Computed values

Al5Ti in P-3m1 / GGA-PBEsol / average volume per atom: 16.2 Å³ per atom
TiSi3C4 in P3m1 / GGA-PBEsol / average volume per atom: 11.0 Å³ per atom
bcc Nb / GGA-PBE / average volume per atom: 18.2 Å³ per atom [expt.: volume 18.56 Å³/atom (diffraction)]
TeCl2 in P4_2/mnm / r2SCAN+D3(BJ) (remark: doubtful) / average volume per atom: 39.0 Å³ per atom
ZrHf3Se8 in Pmm2 / GGA-PBEsol / average volume per atom: 23.0 Å³ per atom
Zr2LaNaO6 in Cm / MACE-MPA-0+D3(BJ) (machine-learned potential) / average volume per atom: 14.3 Å³ per atom
LaRbAsCl in R3m, (0001) biaxial strain, ε = +1% / GGA-PBE / average volume per atom: 35.1 Å³ per atom
NaLi2O3 in Amm2 / GGA-PBEsol / average volume per atom: 10.1 Å³ per atom
K2PtC2 in P-3m1, +3% biaxial strain in the (11-20) plane / PET-OMat-S (machine-learned potential) / average volume per atom: 25.6 Å³ per atom
AlGaInP3 in Imm2, (001) biaxial strain, ε = +2% / MACE-MPA-0 (machine-learned potential) / average volume per atom: 23.0 Å³ per atom
CuAl in Fd-3m / EAM (force field) / average volume per atom: 14.4 Å³ per atom [expt.: CuAl (C2/m): volume 14.03 Å³/atom (diffraction)]
Nb2ZrPb3O9 in Cm / GGA-PBEsol / average volume per atom: 13.6 Å³ per atom
WHfSi4 in C2/m / GGA-PBE / average volume per atom: 15.0 Å³ per atom
Zr2SrBaO6 in Amm2, -0.5% uniaxial deformation along [001] / SevenNet-l3i5 (machine-learned potential) / average volume per atom: 15.1 Å³ per atom
beta-Ti / GFN1-xTB (tight binding) / average volume per atom: 17.7 Å³ per atom [expt.: volume 17.68 Å³/atom (298 K, diffraction)]
alpha-CsSnI3 in Pm-3m, +2.4% uniaxial strain along [111] / WC / average volume per atom: 47.2 Å³ per atom [expt.: unstrained CsSnI3 (Pnma): volume 43.59 Å³/atom (300 K, diffraction)]
Ge3HfO8 in Immm, +0.75% uniaxial deformation along [010] / GGA-PBE / average volume per atom: 10.7 Å³ per atom
Mn12YB6 in R-3m / GGA-PBE / average volume per atom: 10.3 Å³ per atom
TiCo4SiO8 in P1 / PBE+U / average volume per atom: 10.4 Å³ per atom
V2HfC2Si in P3m1, (0001) biaxial strain, ε = -1.2% / PET-OMat-S (machine-learned potential) / average volume per atom: 11.9 Å³ per atom
AlInTe3 in P6_3/mmc, at 4 GPa / GGA-PBE / average volume per atom: 29.8 Å³ per atom
NiSi3P4 in I-42m / MACE-MPA-0 (machine-learned potential) / average volume per atom: 17.4 Å³ per atom [expt.: volume 17.22 Å³/atom (diffraction)]
YAuSeTe in P3m1, at 2 GPa / GGA-PBEsol / average volume per atom: 27.9 Å³ per atom
fcc Ag / r²SCAN / average volume per atom: 17.3 Å³ per atom [expt.: volume 17.06 Å³/atom (diffraction)]
ScGa3O6 in Cm, (001) biaxial strain, ε = -3.6% / GGA-PBEsol / average volume per atom: 10.7 Å³ per atom
AlGaIn2Sb4 in P-4m2, +2% uniaxial deformation along [001] / r²SCAN / average volume per atom: 32.3 Å³ per atom
In5N2As3 in R3m, +0.8% uniaxial deformation along [0001] / r²SCAN / average volume per atom: 23.0 Å³ per atom
TaCr2 in Fd-3m / MACE-MPA-0 (machine-learned potential) / average volume per atom: 13.9 Å³ per atom [expt.: TaCr2 (P63/mmc): volume 14.11 Å³/atom (diffraction)]
GeC5Si2 in Cm / SevenNet-l3i5 (machine-learned potential) / average volume per atom: 9.7 Å³ per atom
α-CoSO4, (100) biaxial strain, ε = -2.4% / SevenNet-0 (machine-learned potential) / average volume per atom: 11.1 Å³ per atom [expt.: unstrained CoSO4 (Pnma): volume 11.45 Å³/atom (diffraction)]
Ti2SiGe in Pmmm / GGA-PBEsol / average volume per atom: 14.9 Å³ per atom
Co3NiSi8 in Pmmm, +4.5% uniaxial strain along [100] / PET-OMat-S (machine-learned potential) / average volume per atom: 13.1 Å³ per atom